{"formula": "orthorhombic Cs2PbO3", "sg": "#36", "xc": "HSE06", "calculated band gap [eV]": 2.94}
{"formula": "tetragonal TiV2Ga4", "sg": "#139", "xc": "r2SCAN+SOC", "calculated band gap [eV]": 0.00}
{"formula": "triclinic Zn2Cd2SeS3", "sg": "#1", "xc": "PBEsol", "calculated band gap [eV]": 1.07}
{"formula": "hexagonal TiSiC2", "sg": "#186", "case": "-4.5% biaxial strain in the (10-10) plane", "xc": "DD-r2SCANH", "calculated band gap [eV]": 1.53}
{"formula": "trigonal Ga2AsSb", "sg": "#156", "case": "at 4 GPa", "xc": "r2SCAN0", "calculated band gap [eV]": 1.09, "experiment": "GaAs0.5Sb0.5 (alloy, F-43m) at ambient pressure: band gap = 0.81 eV"}
{"formula": "trigonal GaInAsN", "sg": "#156", "xc": "LAK", "calculated band gap [eV]": 0.00}
{"formula": "tetragonal K2AlH5", "sg": "#123", "xc": "HSE06", "calculated band gap [eV]": 3.28}
{"formula": "tetragonal Mg2La2Pd", "sg": "#139", "xc": "r2SCAN", "calculated band gap [eV]": 0.00}
{"formula": "AgIn2PSe2", "sg": "I-4m2", "case": "+0.5% biaxial strain in the (001) plane", "xc": "mBJ", "calculated band gap [eV]": 0.92}
{"formula": "AuPN2", "sg": "I-42d", "xc": "HSE06", "calculated band gap [eV]": 1.79}
{"formula": "Ga4P3Sb", "sg": "Amm2", "xc": "HSE06", "calculated band gap [eV]": 0.91}
{"formula": "orthorhombic CsRbSrCaAs2", "sg": "#25", "xc": "PBEsol+D3(BJ)", "calculated band gap [eV]": 0.93}
{"formula": "trigonal Ba3SrTaNbO9", "sg": "#156", "xc": "HSE06", "calculated band gap [eV]": 4.65}
{"formula": "FeB-type TiSi", "sg": "Pnma", "case": "+2.25% shear strain between [100] and [010]", "xc": "HSE06", "calculated band gap [eV]": 0.00, "experiment": "unstrained TiSi (Pnma): band gap = 0 eV (metallic, no gap)"}
{"formula": "orthorhombic Ti3Mo", "sg": "#63", "xc": "r2SCAN", "calculated band gap [eV]": 0.00}
{"formula": "stannite Cu2HgGeS4", "sg": "I-42m", "case": "-2.25% uniaxial strain along [110], other dimensions held", "xc": "PBE0", "calculated band gap [eV]": 1.94, "experiment": "unstrained Cu2HgGeS4 (high-temperature orthorhombic, Pmn21): band gap = 1.6 eV"}
{"formula": "monoclinic InGaAlSbP4", "sg": "#6", "xc": "HSEsol", "calculated band gap [eV]": 0.00}
{"formula": "Cu3Au-type Ni3Sn", "case": "+1.5% biaxial strain in the (001) plane", "xc": "HSE06", "calculated band gap [eV]": 0.00, "experiment": "unstrained Ni3Sn (P63/mmc): band gap = 0 eV (metallic, no gap)"}
{"formula": "CoSnCl5F", "sg": "P1", "case": "at 0.5 GPa", "xc": "r2SCAN+rVV10", "calculated band gap [eV]": 1.55}
{"formula": "orthorhombic Ca2Ni4B4ON", "sg": "#65", "xc": "r2SCAN", "calculated band gap [eV]": 0.00}
{"formula": "rhombohedral Bi2Sb2STe5", "sg": "#160", "xc": "HSE06", "calculated band gap [eV]": 0.68}
{"formula": "rhombohedral AlTe", "sg": "#166", "case": "+1.5% biaxial strain in the (0001) plane", "xc": "HSE06+D3(BJ)", "calculated band gap [eV]": 1.55}
{"formula": "epsilon-Ti2N", "case": "-1% biaxial strain in the (110) plane", "xc": "HSE06", "calculated band gap [eV]": 0.00}
{"formula": "orthorhombic KCN", "sg": "#59", "xc": "HSE06", "calculated band gap [eV]": 6.89}
{"formula": "orthorhombic TiIrPtCo", "sg": "#47", "xc": "PBEsol+DMFT", "calculated band gap [eV]": 0.00}
{"formula": "monoclinic Cu2AlInW4O16", "sg": "#5", "xc": "LDA", "calculated band gap [eV]": 1.09}
{"formula": "tetragonal Sr2GaO4", "sg": "#139", "case": "on the lattice of Sr2AlO4", "xc": "HSE06", "calculated band gap [eV]": 0.00}
{"formula": "La2CuAuZn4Ge2", "sg": "Amm2", "xc": "HSE06", "calculated band gap [eV]": 0.00}
{"formula": "SiGeO4", "sg": "P1", "xc": "DD-PBE0+SOC", "calculated band gap [eV]": 8.75}
{"formula": "trigonal TaZrMoS6", "sg": "#156", "xc": "HSE06+D3(BJ)", "calculated band gap [eV]": 0.00}
{"formula": "orthorhombic V6Mo3ZnSn2", "sg": "#71", "case": "on the lattice of V6Mo3Al2Zn", "xc": "HSE03", "calculated band gap [eV]": 0.00}
{"formula": "tetragonal Sc3ZnAl2", "sg": "#123", "case": "+3% biaxial strain in the (110) plane", "xc": "HSEsol", "calculated band gap [eV]": 0.00}